Computed values

Compound, Symmetry, System, expt., Theory, Result
Cu3Sn, P63/mmc, -, Cu3Sn (Pmmn): bulk modulus 113.8 GPa (ultrasonic pulse-echo), r²SCAN, B0 125 GPa
Nb2Pt6B, I4/mcm, (001) surface, -, r²SCAN+rVV10, surface energy per unit area 1.36 J/m²